Simulation summary

compound & space group & theory & remark & result & lab value \\
\hline
Sc$_{3}$(SeO$_{3}$)$_{4}$F & P6$_{3}$, hexagonal & hybrid DFT (HSE06) & - & calculated E$_{g}$^dir 5.88 eV; calculated SOC-corrected band gap 5.79 eV & - \\
ferroselite (iron diselenide) & - & hybrid DFT (HSE06) & - & calculated E$_{g}$^dir 2.20 eV; calculated SOC-corrected band gap 1.57 eV & band gap = 1.0 eV (orthorhombic) \\
Ag$_{3}$CrTi$_{3}$S$_{8}$ & R$\bar{3}$m, rhombohedral & hybrid DFT (HSE06) & - & calculated E$_{g}$^dir 0.86 eV & - \\
CdZnF5 & C2/c & hybrid DFT (HSE06) & - & calculated E$_{g}$^dir 0.46 eV & - \\
Sr3NbO6 & P21/c & hybrid DFT (HSE06) & - & calculated E$_{g}$^dir 0.36 eV & - \\
CdI2-type tin diselenide & - & hybrid DFT (HSE06) & - & calculated E$_{g}$^dir 1.85 eV; calculated SOC-corrected band gap 1.21 eV; calculated minimum direct band gap with spin-orbit coupling 1.83 eV & smallest direct gap = 1.62 eV (optical measurement), band gap = 0.97 eV (trigonal, indirect) \\
FrTbO$_{2}$ & P6$_{3}$/mmc, hexagonal & hybrid DFT (HSE06) & 4f levels left out & calculated E$_{g}$^dir 4.22 eV; calculated SOC-corrected band gap 3.87 eV; calculated minimum direct band gap with spin-orbit coupling 4.14 eV & - \\
Sr$_{2}$CrPuO$_{6}$ & P$\bar{1}$, triclinic & r²SCAN+U & - & calculated E$_{g}$^dir 1.17 eV; calculated SOC-corrected band gap 1.18 eV & - \\
ZnV$_{2}$O$_{2}$F$_{8}$ & P$\bar{1}$, triclinic & hybrid DFT (HSE06) & - & calculated E$_{g}$^dir 5.36 eV; calculated SOC-corrected band gap 5.33 eV & - \\
MgVSi$_{2}$O$_{6}$ & C2/c, monoclinic & hybrid DFT (HSE06) & - & calculated E$_{g}$^dir 3.10 eV & - \\
RbAuThS3 & Cmcm & hybrid DFT (HSE06) & - & calculated E$_{g}$^dir 3.15 eV; calculated SOC-corrected band gap 3.12 eV; calculated minimum direct band gap with spin-orbit coupling 3.12 eV & - \\
CoFeRhO$_{4}$ & P4$_{1}$22, tetragonal & hybrid DFT (HSE06) & - & calculated E$_{g}$^dir 2.61 eV & - \\
C$_{9}$H$_{11}$N$_{3}$S$_{2}$ & P$\bar{1}$, triclinic & hybrid DFT (HSE06) & - & calculated E$_{g}$^dir 3.18 eV; calculated SOC-corrected band gap 3.11 eV & - \\
C16H10N4O2 & P-1 & hybrid DFT (HSE06) & - & calculated E$_{g}$^dir 3.99 eV; calculated SOC-corrected band gap 3.96 eV & - \\
CuFeI$_{2}$Cl$_{2}$ & C2, monoclinic & hybrid DFT (HSE06) & - & calculated E$_{g}$^dir 1.89 eV; calculated SOC-corrected band gap 1.71 eV & - \\
ZnSb$_{2}$Te & R3m, rhombohedral & hybrid DFT (HSE06) & - & calculated E$_{g}$^dir 0.49 eV; calculated SOC-corrected band gap 0.10 eV; calculated minimum direct band gap with spin-orbit coupling 0.22 eV & - \\